DFT results

| Formula | Symmetry | Case | Method | Remark | Result | measured |
|---|---|---|---|---|---|---|
| Ti2PtAl3 | Cmmm | - | r2SCAN | - | lattice constant a 3.811 Å; lattice constant b 12.05 Å; lattice constant c 4.009 Å; density 6.706 g/cm³; mean distance to the nearest neighbour 2.743 Å; shortest distance from Pt to its first shell of neighbours 2.726 Å | - |
| monoclinic C<sub>14</sub>H<sub>10</sub> | P2<sub>1</sub> | at 1 GPa | r²SCAN+D3(BJ) | - | lattice constant a 8.109 Å; lattice constant b 5.754 Å; density 1.405 g/cm³; mean distance to the nearest neighbour 1.136 Å; shortest distance from H to its first shell of neighbours 1.079 Å; longest distance from H to its first shell of neighbours 1.084 Å | C14H10 (P21): a = 8.458, b = 6.164, c = 9.482 Å (synchrotron powder X-ray diffraction, on the paper's own axes) |
| Ti3Cr2C2N3 | I4mm | at 12 GPa | PBEsol | - | lattice constant a 2.908 Å; lattice constant c 20.61 Å; density 5.973 g/cm³; mean distance to the nearest neighbour 2.030 Å; shortest distance from Ti to its first shell of neighbours 2.040 Å; longest distance from Ti to its first shell of neighbours 2.125 Å | - |
| hexagonal InV<sub>2</sub>C | P6<sub>3</sub>/mmc | - | PBEsol | - | lattice constant a 2.985 Å; lattice constant c 13.43 Å; density 7.332 g/cm³; mean distance to the nearest neighbour 2.233 Å | - |
| monoclinic PtNiTe<sub>10</sub> | C2/m | -1% biaxial strain in the (001) plane | r2SCAN | - | lattice constant a 10.30 Å; lattice constant b 8.059 Å; lattice constant c 9.807 Å; density 7.271 g/cm³; mean distance to the nearest neighbour 2.711 Å; shortest distance from Ni to its first shell of neighbours 2.610 Å | - |
| rhombohedral RhMgCa<sub>2</sub>O<sub>6</sub> | R-3 | -1.2% biaxial strain in the (0001) plane | r2SCAN | not the ground state | lattice constant a 5.438 Å; lattice constant c 13.22 Å; density 4.463 g/cm³; mean distance to the nearest neighbour 2.001 Å; shortest distance from Ca to its first shell of neighbours 2.312 Å; longest distance from Ca to its first shell of neighbours 2.312 Å | - |
| orthorhombic Zn<sub>6</sub>RuFe | Cmcm | - | r2SCAN | - | lattice constant a 5.277 Å; lattice constant b 15.33 Å; lattice constant c 5.265 Å; density 8.565 g/cm³; mean distance to the nearest neighbour 2.608 Å; shortest distance from Zn to its first shell of neighbours 2.581 Å | - |
| orthorhombic Se | C222<sub>1</sub> | -2% uniaxial strain along [010] | rev-vdW-DF2 | - | lattice constant a 5.395 Å; lattice constant b 8.746 Å; lattice constant c 4.790 Å; density 4.641 g/cm³; mean distance to the nearest neighbour 2.305 Å; shortest distance from Se to its first shell of neighbours 2.305 Å | unstrained Se (phase not stated): density 4.81 g/cm³ (printed as specific gravity) |
| rhombohedral Rh<sub>3</sub>IrCaSr | R3m | - | r2SCAN | - | lattice constant a 5.423 Å; lattice constant c 12.99 Å; density 9.464 g/cm³; mean distance to the nearest neighbour 2.820 Å; shortest distance from Ca to its first shell of neighbours 3.108 Å; longest distance from Ca to its first shell of neighbours 3.306 Å | - |
| orthorhombic CrTa<sub>11</sub> | Cmmm | at 4 GPa | r2SCAN | - | lattice constant a 4.603 Å; lattice constant b 13.78 Å; lattice constant c 6.523 Å; density 16.39 g/cm³; mean distance to the nearest neighbour 2.772 Å; shortest distance from Cr to its first shell of neighbours 2.727 Å | - |
| tetragonal Pd<sub>7</sub>Ta | I4/mmm | - | PBEsol | - | lattice constant a 3.919 Å; lattice constant c 15.38 Å; density 13.02 g/cm³; mean distance to the nearest neighbour 2.723 Å | - |
| monoclinic IrSi | P2<sub>1</sub>/c | -1.2% biaxial strain in the (001) plane | r2SCAN | - | lattice constant a 4.549 Å; lattice constant b 4.482 Å; lattice constant c 5.811 Å; density 13.39 g/cm³; mean distance to the nearest neighbour 2.392 Å; shortest distance from Ir to its first shell of neighbours 2.392 Å | unstrained IrSi (MnP type, Pnma): density 13.067 g/cm³ (X-ray density) |
| NbCo4B2 | Cmmm | spins ferromagnetic | PBEsol | - | lattice constant a 3.347 Å; lattice constant b 11.99 Å; lattice constant c 3.348 Å; density 8.655 g/cm³; mean distance to the nearest neighbour 2.058 Å | - |
| trigonal Mo<sub>2</sub>ZrO<sub>8</sub> | P-3m1 | at 1.5 GPa | rev-vdW-DF2 | - | lattice constant a 6.025 Å; lattice constant c 4.865 Å; density 4.463 g/cm³; mean distance to the nearest neighbour 1.794 Å; shortest distance from Mo to its first shell of neighbours 1.715 Å; longest distance from Mo to its first shell of neighbours 1.798 Å | Mo2ZrO8 (monoclinic, C2/c) at ambient pressure: density 4.771 g/cm³ (powder, X-ray density, X-ray diffraction) |
| monoclinic Al<sub>5</sub>GaP<sub>4</sub>As<sub>2</sub> | Cm | +1% biaxial strain in the (001) plane | r2SCAN | - | lattice constant a 14.66 Å; lattice constant b 3.947 Å; lattice constant c 9.261 Å; density 3.082 g/cm³; mean distance to the nearest neighbour 2.390 Å; shortest distance from P to its first shell of neighbours 2.368 Å | - |
| monoclinic W<sub>5</sub>Cr<sub>2</sub> | C2/m | - | r2SCAN | - | lattice constant a 9.747 Å; lattice constant b 3.093 Å; lattice constant c 6.915 Å; density 16.48 g/cm³; mean distance to the nearest neighbour 2.648 Å; β of the conventional cell 98.38 ° | - |
| tetragonal PdMn | P4/mmm | +1% biaxial strain in the (001) plane | PBEsol | not the ground state | lattice constant a 2.939 Å; density 9.268 g/cm³; mean distance to the nearest neighbour 2.668 Å; shortest distance from Pd to its first shell of neighbours 2.668 Å; longest distance from Pd to its first shell of neighbours 2.939 Å; strain normal to the (001) plane -1.548 % | unstrained PdMn (P4/mmm): a = 2.877, c = 3.585 Å (diffraction) |
| tetragonal Pd<sub>3</sub>Y<sub>2</sub>Zn | P4/mmm | -1% biaxial strain in the (001) plane | r2SCAN | doubtful: the k-mesh, or the interpolation on it, may be too coarse | lattice constant a 3.399 Å; lattice constant c 9.766 Å; mean distance to the nearest neighbour 2.849 Å; shortest distance from Pd to its first shell of neighbours 2.703 Å; longest distance from Pd to its first shell of neighbours 2.996 Å; strain normal to the (001) plane 1.189 % | - |
| monoclinic Ti<sub>4</sub>HfN | C2/c | +1.2% biaxial strain in the (010) plane | r2SCAN | - | lattice constant a 13.43 Å; lattice constant b 5.167 Å; lattice constant c 5.755 Å; density 6.621 g/cm³; mean distance to the nearest neighbour 2.222 Å; shortest distance from Hf to its first shell of neighbours 2.954 Å | - |
| tetragonal In<sub>3</sub>Ru | P4<sub>2</sub>/mnm | - | HSE06 | - | lattice constant a 7.007 Å; lattice constant c 7.267 Å; density 8.293 g/cm³; mean distance to the nearest neighbour 2.664 Å; shortest distance from In to its first shell of neighbours 2.649 Å; longest distance from In to its first shell of neighbours 2.775 Å | a = 7.003, c = 7.247 Å (diffraction) |
| monoclinic BiSbTe<sub>3</sub> | C2/m | - | PBEsol | - | lattice constant a 19.22 Å; lattice constant b 4.331 Å; lattice constant c 7.811 Å; density 7.352 g/cm³; mean distance to the nearest neighbour 2.971 Å; β of the conventional cell 97.49 ° | - |
| monoclinic C<sub>2</sub>I<sub>4</sub>O<sub>2</sub>Pt<sub>2</sub> | C2/c | at 2 GPa | r²SCAN+D3(BJ) | - | lattice constant a 10.18 Å; lattice constant b 8.523 Å; lattice constant c 12.44 Å; density 6.285 g/cm³; mean distance to the nearest neighbour 1.875 Å; shortest distance from I to its first shell of neighbours 2.620 Å | - |
| rhombohedral RhLaH<sub>6</sub> | R-3m | - | r2SCAN | - | lattice constant a 4.658 Å; lattice constant c 11.84 Å; density 5.548 g/cm³; mean distance to the nearest neighbour 1.755 Å | - |
| HfZr7 | Immm | +1.2% biaxial strain in the (100) plane | r2SCAN | - | lattice constant a 3.120 Å; lattice constant b 10.04 Å; lattice constant c 12.01 Å; density 7.215 g/cm³; mean distance to the nearest neighbour 2.986 Å; shortest distance from Zr to its first shell of neighbours 2.949 Å | - |
| tetragonal Al<sub>2</sub>CoFe | P4/mmm | - | PBEsol | - | lattice constant a 2.831 Å; lattice constant c 5.676 Å; density 6.162 g/cm³; mean distance to the nearest neighbour 2.452 Å | - |
| PbCdSnTe3 | P3m1 | +1.2% biaxial strain in the (0001) plane | r2SCAN | - | lattice constant a 4.539 Å; lattice constant c 10.78 Å; density 7.088 g/cm³; mean distance to the nearest neighbour 3.145 Å; shortest distance from Pb to its first shell of neighbours 3.242 Å; longest distance from Pb to its first shell of neighbours 3.278 Å | - |
| trigonal Ni<sub>2</sub>CdBr<sub>6</sub> | P-31m | - | r²SCAN+rVV10 | - | lattice constant a 6.512 Å; lattice constant c 6.209 Å; density 5.165 g/cm³; mean distance to the nearest neighbour 2.580 Å | - |
| hexagonal Al<sub>3</sub>Ag<sub>2</sub>Sr | P6/mmm | - | r2SCAN | - | lattice constant a 5.625 Å; lattice constant c 4.414 Å; density 5.277 g/cm³; mean distance to the nearest neighbour 2.824 Å | - |
| rhombohedral CrMn<sub>2</sub>GeS<sub>6</sub> | R3 | +1.5% uniaxial strain along [0001] | PBEsol | - | lattice constant a 5.850 Å; lattice constant c 15.91 Å; density 4.508 g/cm³; mean distance to the nearest neighbour 2.276 Å; shortest distance from Ge to its first shell of neighbours 2.393 Å; longest distance from Ge to its first shell of neighbours 2.473 Å | - |
| Sc4P3S | Cmmm | -1.6% biaxial strain in the (100) plane | r2SCAN | - | lattice constant a 7.560 Å; lattice constant b 10.41 Å; lattice constant c 3.680 Å; density 3.495 g/cm³; mean distance to the nearest neighbour 2.599 Å; shortest distance from Sc to its first shell of neighbours 2.587 Å | - |
| LaIn2BiSe4 | P2/m | -2.4% biaxial strain in the (010) plane | r2SCAN | - | lattice constant a 7.306 Å; lattice constant b 4.403 Å; lattice constant c 7.770 Å; density 6.255 g/cm³; mean distance to the nearest neighbour 3.016 Å; shortest distance from In to its first shell of neighbours 3.149 Å | - |
| Co6PtPd | P4/mmm | +1.2% uniaxial strain along [110] | PBEsol | - | lattice constant a 3.622 Å; lattice constant c 7.137 Å; density 11.62 g/cm³; mean distance to the nearest neighbour 2.539 Å; shortest distance from Pt to its first shell of neighbours 2.546 Å; longest distance from Pt to its first shell of neighbours 2.576 Å | - |